Computed values

## Mg14NbCu intermetallic in #187, neutral point defect V_Mg (next to 10 Mg and 2 Nb), periodic cell with 48 atoms
mTASK results
density of electronic states g(E) within roughly 0.4 eV on either side of the Fermi level: 0.386 states/eV per atom

## Y2RuNi3Ga4 in P-4m2, Zn substituting for Ga (site 2 of 3), 1 in 16
SG4 results
density of electronic states g(E) within roughly 0.4 eV on either side of the Fermi level: 0.601 states/eV per atom

## PdAu3In3Sn3 intermetallic in #156
r2SCAN+rVV10 results
remark: doubtful
density of electronic states g(E) within roughly 0.4 eV on either side of the Fermi level: 0.298 states/eV per atom

## Mg6ZnGa intermetallic in #38, point defect Cd_Ga, 1-in-8 replacement
BLYP results
density of electronic states g(E) within roughly 0.4 eV on either side of the Fermi level: 0.371 states/eV per atom

## fct CoPt
BLYP results
density of electronic states g(E) within roughly 0.4 eV on either side of the Fermi level: 1.193 states/eV per atom
spin polarization near the Fermi level: -56.96 %
largest single-site spin moment (m_max): 1.828 μ_B
experiment: ordered moment 1.7 μB (for Co, on a powder)

## TiCu2 in Cmcm, (100) surface, 11.8 Å film
r2SCAN+D3(BJ)-ATM results
density of electronic states g(E) within roughly 0.4 eV on either side of the Fermi level: 0.894 states/eV per atom

## LaPd8Cu4 intermetallic in #12, neutral point defect Pd_i, periodic cell with 26 atoms
PBEsol results
density of electronic states g(E) within roughly 0.4 eV on either side of the Fermi level: 0.695 states/eV per atom

## Ni6SnSe2 (nickel tin selenide) in #8, point defect Ga_Sn, 1-in-4 replacement
PBEsol results
density of electronic states g(E) within roughly 0.4 eV on either side of the Fermi level: 0.709 states/eV per atom